DFT results

La₂CoCuO₆ [No. 148] by PBEsol → mean atomic volume 11 Å³/atom
Hg₅SeTe₄ [No. 82] by r2SCAN+D3(BJ) → mean atomic volume 34 Å³/atom
Ta₅Ru₆Ni [No. 71] by SevenNet-l3i5 (machine-learned potential) (remark: doubtful: it relaxed to a cell whose proportions differ from the given one's by over 8%) → mean atomic volume 16 Å³/atom
InGaCrAlO6 [R3] by r²SCAN → mean atomic volume 10 Å³/atom
aluminum oxide chloride [No. 29] by rVV10 → mean atomic volume 19 Å³/atom [observed: AlOCl (Pmmn): volume = 16.71 Å³/atom (diffraction)]
rock-salt SnSe [Fm-3m] by r²SCAN → mean atomic volume 27 Å³/atom [observed: volume = 27.27 Å³/atom (diffraction)]
Zn₂Ga₄SeS₇ [No. 6] by rev-vdW-DF2 → mean atomic volume 21 Å³/atom
LaZnAl [No. 12] by PBEsol → mean atomic volume 22 Å³/atom
Na₃Tl₂Br₅ [No. 12] by PBEsol → mean atomic volume 30 Å³/atom
AuCuIn₂Sn₄ [No. 10] by PET-OMat-S (machine-learned potential) (remark: doubtful: it relaxed to a cell whose proportions differ from the given one's by over 8%) → mean atomic volume 26 Å³/atom
FrRbK2BrCl3 [Pm] by PET-MAD-S 1.6 (machine-learned potential) → mean atomic volume 37 Å³/atom
FeSbTe [Pnma] by PBEsol (remark: not the ground state) → mean atomic volume 27 Å³/atom
Ti3NbCo4Cu2 [Amm2] by r²SCAN → mean atomic volume 13 Å³/atom
MgSc₂Pt₂ [No. 127] by LDA → mean atomic volume 18 Å³/atom
Ba₂ThCu₂Se₅ [No. 12] by r²SCAN → mean atomic volume 27 Å³/atom
silicon ditelluride [No. 72] by HSE06+D3 → mean atomic volume 36 Å³/atom
Hf₄Zr₃Ti [No. 31] by SevenNet-l3i5 (machine-learned potential) → mean atomic volume 22 Å³/atom
MnCo2Pb [Fm-3m] by SevenNet-0 (machine-learned potential) → mean atomic volume 14 Å³/atom
Ti₃Ta₂NbGe₄ [No. 38] by PBEsol → mean atomic volume 16 Å³/atom
ZrSe [No. 63] by PBEsol → mean atomic volume 19 Å³/atom
Cd₈O₂Se₅S [No. 1] by r²SCAN → mean atomic volume 25 Å³/atom
FePd4 [I4/m] by EAM (force field) → mean atomic volume 14 Å³/atom
Hf2ZrPt3Al3 [Amm2] by PET-MAD-S 1.6 (machine-learned potential) (remark: doubtful: it relaxed to a cell whose proportions differ from the given one's by over 8%) → mean atomic volume 18 Å³/atom
InAg [Pmma] by r²SCAN → mean atomic volume 20 Å³/atom